Task: estimate the HSE06+D3(BJ) result for CsAu₃O₂ (P3̄m1) (lattice parameters set to CsAg₃O₂ values).
Answer: computed Eg^dir 2.438 eV

Task: estimate the PET-OMAD-S (machine-learned potential) result for Sn₅SeTe₄ (I4/mmm).
Answer: arithmetic mean of the Voigt and Reuss shear moduli 21.65 GPa, E_Hill 56.19 GPa, C11 74.51 GPa, C12 55.20 GPa, C13 7.58 GPa and C33 127.1 GPa

Q: What does PW91 give for GeSc₂Te₄ (F222) (remark: doubtful: the gap is so narrow that the bands may be crossed or inverted)?
A: The computed bandgap energy is 0.11 eV.

Task: estimate the r2SCAN result for Ta₂NbCo₉ (P3̄m1).
Answer: unit cell dimension a 5.093 angstrom, cell length c 6.239 angstrom, density 11.67 g cm⁻³, average distance from each atom to its closest neighbor 2.546 angstrom, shortest Nb–neighbor distance in the first coordination shell 2.546 angstrom and d_max from Nb to its first coordination shell 2.547 angstrom

Task: estimate the PBE result for TaMnB4 (R3m) (+1% biaxial strain in the (0001) plane).
Answer: DOS within ~0.2 eV of EF 0.400 states/eV per atom, DOS spin polarization near EF 16.30 % and largest atomic spin magnetic moment 1.490 μ_B

Q: What does vdW-DF2 give for NaAgF₂ (P3m1)?
A: The electron effective mass m* is 0.64 m0.

Q: What does SevenNet-0 (machine-learned potential) give for SrLa2Sn3O9 (P-3m1) (remark: without LO-TO splitting)?
A: The highest optical phonon frequency at Γ is 570 cm^-1.

Q: What does GFN1-xTB (tight binding) give for Si₂CGe (Pmm2)?
A: The DOS within ~0.2 eV of EF is 0.111 states/eV per atom.

In experiments on InP (phase not stated), the band gap is 1.42 eV (direct, extrapolated to 0 K).
Task: estimate the revTPSS result for NaCl-type InP.
Answer: computed bandgap energy 0.00 eV

Task: estimate the PBE result for Mg₃Hg (Pm3̄m).
Answer: bulk modulus B 53 GPa

Q: What does PBE give for ZnSiO₃ (C2/m) ([010] axis strained uniaxially by +3%) (remark: doubtful)?
A: The hole eff. mass (directional harmonic avg.) is 1.855 m0.

Task: estimate the rev-vdW-DF2 result for InFeSeTe (P3m1).
Answer: E_f -0.11 eV atom⁻¹

In experiments on unstrained Cs (Im-3m), the volume is 110.45 Å³/atom (5 K, diffraction).
Q: What does PBE+SOC give for Cs (Im-3m) (-3% biaxial strain in the (111) plane)?
A: The atomic volume is 79.8 A^3/atom.

Task: estimate the HSE06@PBE result for GaAlN₂ (P3m1) (biaxial ε∥ = -2%, (0001) plane).
Answer: computed bandgap energy 3.94 eV

Q: What does PBEsol give for NaLaS₂ (R3̄m)?
A: The E_f is -1.87 eV atom⁻¹.

Task: estimate the vdW-DF-C09 result for CoNbSe4 (P-6m2) (-1.5% biaxial strain in the (0001) plane).
Answer: computed bandgap energy 0.00 eV

When unstrained Ga (Cmce) is measured, the volume is 19.59 Å³/atom (diffraction).
Task: estimate the MACE-MPA-0 (machine-learned potential) result for Ga (Cmce) ([010] axis strained uniaxially by +1.6%).
Answer: atomic volume 20.3 A^3/atom

Task: estimate the r2SCAN result for CoNiAl2 (P4/mmm) (+4.5% shear strain between [100] and [001]).
Answer: computed bandgap energy 0.00 eV

Task: estimate the PBEsol result for Mg₂CdZnSe₄ (P4mm).
Answer: atomic volume 20.4 A^3/atom

Q: What does r2SCAN give for VCoNiSi₃ (R3m) ([0001] axis strained uniaxially by +2.4%)?
A: The unit cell dimension a is 3.760 angstrom, the cell length c is 38.53 angstrom, the density is 5.338 g cm⁻³, the average distance from each atom to its closest neighbor is 2.321 angstrom, the shortest V–neighbor distance in the first coordination shell is 2.306 angstrom and the d_max from V to its first coordination shell is 2.698 angstrom.

Q: What does HSE06 give for MoSn₂ (P6₂22) (biaxial ε∥ = +0.8%, (0001) plane) (remark: doubtful: the step to a band edge, which was taken from another method's bands, may not hold here)?
A: The computed bandgap energy is 0.70 eV.

Q: What does PBE give for Sc₄YN₅ (C2/m)?
A: The density is 4.613 g cm⁻³, the average distance from each atom to its closest neighbor is 2.240 angstrom, the unit cell dimension a is 10.79 angstrom, the length of lattice vector b is 3.253 angstrom, the cell length c is 7.981 angstrom and the lattice parameter β (conventional cell) is 119.5 °.

Task: estimate the PET-OMat-S (machine-learned potential) result for W₅Mo₃ (R32).
Answer: E_f 0.10 eV atom⁻¹

Q: What does PET-OMat-S (machine-learned potential) give for Co₃Pt₂Cu₃ (P4mm)?
A: The atomic volume is 12.6 A^3/atom.

Task: estimate the PBEsol result for A15 Cr₃Si (remark: without LO-TO splitting).
Answer: highest optical phonon frequency at Γ 426 cm^-1

Measurements on unstrained H2PbAlO2F3 (P-1) find a volume of 11.03 Å³/atom (diffraction).
Task: estimate the PBE result for H2PbAlO2F3 (P-1) (+1.2% biaxial strain in the (001) plane).
Answer: atomic volume 11.7 A^3/atom

Task: estimate the PBEsol result for Hf₂ZrSiO₈ (Amm2).
Answer: density 7.894 g cm⁻³, average distance from each atom to its closest neighbor 1.906 angstrom, unit cell dimension a 3.631 angstrom, length of lattice vector b 6.576 angstrom, cell length c 10.64 angstrom and ⟨d⟩ from the Si site to its 4 NNs 1.822 angstrom

Q: What does r2SCAN give for Al₃As₂Sb (P2/m)?
A: The E_f is -0.12 eV atom⁻¹.

Q: What does PBE give for Ca₄PSbO (I4mm) (biaxial ε∥ = +0.8%, (001) plane)?
A: The electron effective mass m* is 0.27 m0.

Task: estimate the PBE+D4 result for MgInAlO₄ (R3m) (under 6 GPa).
Answer: computed Eg^dir 3.042 eV

Task: estimate the PBE result for CaLa₂Ti (P3̄m1).
Answer: density 4.671 g cm⁻³, average distance from each atom to its closest neighbor 3.320 angstrom, unit cell dimension a 3.559 angstrom, cell length c 11.86 angstrom and ⟨d⟩ from the Ti site to its 12 NNs 3.400 angstrom

Q: What does SevenNet-0 (machine-learned potential) give for MoCo₃ (Pm3̄m) (lattice parameters set to TaCo₃ values) (remark: without LO-TO splitting)?
A: The highest optical phonon frequency at Γ is 210 cm^-1.